{"compound": "MoP", "space_group": "P-6m2", "method": "PBE", "N(E) within ~0.4 eV of EF [states/eV per atom]": 0.405}
{"compound": "ordered Si0.75Ge0.25", "space_group": "P-4m2, No. 115", "method": "PBE0", "calculated band gap [eV]": 1.6}
{"compound": "In3PAs2", "space_group": "P3m1, No. 156", "method": "PET-OMAD-S (machine-learned potential)", "E_f [eV/atom]": -0.2}
{"compound": "AgInSn(010) surface", "space_group": "Amm2, No. 38", "system": "8.7 Å thick", "method": "PBE", "remark": "doubtful", "N(E) within ~0.2 eV of EF [states/eV per atom]": 0.334}
{"compound": "CuZr2(110) surface", "space_group": "C2/m, No. 12", "system": "6.0 Å thick", "method": "PBEsol", "N(E) within ~0.2 eV of EF [states/eV per atom]": 1.028}
{"compound": "W2MoSi6", "space_group": "C222, No. 21", "system": "Nb atom occupying a Mo lattice site, substituted fraction x = 1/4", "method": "r2SCAN+SOC", "substitution energy [eV]": -0.3}
{"compound": "Ga2NP", "space_group": "R3m", "system": "(11-20) surface, 7.0 Å film", "method": "PBE+D4", "E_vac − E_VBM [eV]": 5.3}
{"compound": "NbW3S7Se", "space_group": "P3m1", "system": "neutral S vacancy (site 7 of 7), 36-atom cell", "method": "r2SCAN+D3(BJ)", "remark": "doubtful: the average over energy may be far from the value at the Fermi level itself, and can even change the other way", "N(E) within ~0.4 eV of EF [states/eV per atom]": 0.171}
{"compound": "TaAl", "space_group": "R-3m, No. 166", "method": "PBE", "E_f [eV/atom]": -0.1, "experimental value": "TaAl (phase not stated): formation enthalpy = -19.2 kcal/mol (298 K)"}
{"compound": "ordered AlP0.8As0.2", "space_group": "R3m, No. 160", "system": "neutral Al vacancy (site 3 of 5), 30-atom host supercell", "method": "PBE", "remark": "doubtful: the moment doesn't fit the electron count, so bands are partly filled on this k-mesh", "total spin magnetic moment of the cell [Bohr magnetons]": 0.856, "largest local spin magnetic moment μ_spin [Bohr magnetons]": 0.471}
{"compound": "VNbO4", "space_group": "Imm2", "method": "PBEsol", "remark": "doubtful: it includes the strain energy of another functional's geometry", "E_f [eV/atom]": -2.5}
{"compound": "CaSn(010) surface", "space_group": "Cmcm, No. 63", "system": "11.3 Å thick", "method": "LDA", "surface energy [J/m²]": 0.5}
{"compound": "ordered InAs0.75Sb0.25", "space_group": "Cm, No. 8", "method": "r2SCAN", "unit-cell edge length a [angstrom]": 14.45, "b lattice parameter [angstrom]": 8.778, "length of lattice vector c [angstrom]": 10.48}
{"compound": "RbFe2As2(101) surface", "space_group": "I4/mmm, No. 139", "system": "3.6 Å thick", "method": "PBEsol", "remark": "doubtful", "spin polarisation near the Fermi level [%]": -72.40}
{"compound": "vacancy-ordered double perovskite Cs2SnCl6", "space_group": "Fm-3m", "system": "neutral Cs vacancy, 36-atom cell", "method": "HSEsol", "calculated largest spacing between adjacent energy levels near the Fermi level [eV]": 3.641, "calculated energy gap between occupied and unoccupied states [eV]": 0.021, "largest local spin magnetic moment μ_spin [Bohr magnetons]": 0.037, "experimental value": "undoped Cs2SnCl6 (Fm-3m): optical gap = 4.89 eV (powder, diffuse reflectance)"}
{"compound": "Ga3PAs2(100) surface", "space_group": "I-4m2, No. 119", "system": "7.9 Å thick", "method": "HSE06@PBE", "calculated smallest direct gap [eV]": 2.076}
{"compound": "BaAg2S2", "space_group": "C2/m, No. 12", "system": "As atom occupying a S lattice site, 8.33% As-doped, under -3% (10-10) epitaxial strain", "method": "PBEsol", "unit-cell edge length a [angstrom]": 7.700, "b lattice parameter [angstrom]": 4.185, "length of lattice vector c [angstrom]": 6.933, "mean dopant–neighbour distance over the 4 closest atoms [angstrom]": 2.576, "ΔV/V (per-atom volumes) [%]": 0.502}
{"compound": "HfZrC2", "space_group": "P-6m2", "system": "(11-20) surface, 8.3 Å film", "method": "r2SCAN", "surface energy [J/m²]": 3.5}
{"compound": "Co", "space_group": "Fm-3m", "method": "PBEsol", "N(E) within ~0.4 eV of EF [states/eV per atom]": 1.148, "spin polarisation near the Fermi level [%]": -60.62, "largest local spin magnetic moment μ_spin [Bohr magnetons]": 1.622, "experimental value": "Co (cubic close-packed (fcc), nanocrystalline, Fm-3m): ordered moment = 1.8 μB (film, 21.6 nm, for Co, 300 K, SQUID magnetometry)"}
{"compound": "In3NAs2(11-20) surface", "space_group": "P3m1, No. 156", "system": "6.0 Å thick", "method": "LDA", "calculated smallest direct gap [eV]": 0.590}
{"compound": "ordered Si0.5Ge0.5(11-20) surface", "space_group": "P-3m1, No. 164", "system": "d_slab = 7.9 Å, hydrogen termination", "method": "PBE", "electron affinity χ [eV]": 3.3}
{"compound": "magnesium sulfide (MgS)", "space_group": "P63mc, No. 186", "system": "(10-10)-oriented surface, 3.5 Å thick", "method": "r2SCAN", "E_vac − E_VBM [eV]": 4.9}
{"compound": "ordered Ge0.75Sn0.25(010) surface", "space_group": "P21/m, No. 11", "system": "d_slab = 6.2 Å, hydrogen termination", "method": "PBEsol", "distance between the slab's top and bottom atomic planes, not counting H [angstrom]": 4.451, "d_min (non-H atoms only) [angstrom]": 2.440}
{"compound": "In6Te3SeS2", "system": "2D sheet", "method": "PBE", "remark": "doubtful", "electron affinity χ [eV]": 4.2}
{"compound": "α-scandium", "method": "LAK", "N(E) within ~0.4 eV of EF [states/eV per atom]": 1.546}
{"compound": "In3AsSb2(11-20) surface", "space_group": "P3m1, No. 156", "system": "4.5 Å thick", "method": "revPBE", "E_vac − E_VBM [eV]": 4.6}
{"compound": "AuBiTe4", "space_group": "P2/m, No. 10", "method": "PET-MAD-S 1.6 (machine-learned potential)", "E_f [eV/atom]": -0.1}
{"compound": "Mg3TeSe2", "space_group": "Cmc21", "method": "WC", "remark": "doubtful: it includes the strain energy of another functional's geometry", "E_f [eV/atom]": -1.1}
{"compound": "Cd2ZnSeTe2(11-20) surface", "space_group": "P3m1, No. 156", "system": "8.8 Å thick", "method": "WC", "remark": "doubtful: it includes the strain energy of another functional's geometry", "surface energy [J/m²]": 0.3}
{"compound": "TiPdSi2", "space_group": "P21/m", "system": "(010) surface, 3.5 Å film", "method": "PBE", "surface energy [J/m²]": 1.3}
{"compound": "kesterite-type CZTS", "system": "Sb atom occupying a Sn lattice site, substituted fraction x = 1/4", "method": "PBEsol", "unit-cell edge length a [angstrom]": 5.399, "length of lattice vector c [angstrom]": 10.78, "mean dopant–neighbour distance over the 4 closest atoms [angstrom]": 2.538, "ΔV/V (per-atom volumes) [%]": 0.692}
{"compound": "ordered Sn0.2Si0.8C", "space_group": "Imm2, No. 44", "system": "neutral C vacancy (next to 2 Si and 2 Sn), 30-atom host supercell", "method": "PBE", "average outward relaxation of the first-neighbor shell around the defect [angstrom]": -0.032, "greatest distance moved by any host atom [angstrom]": 0.207}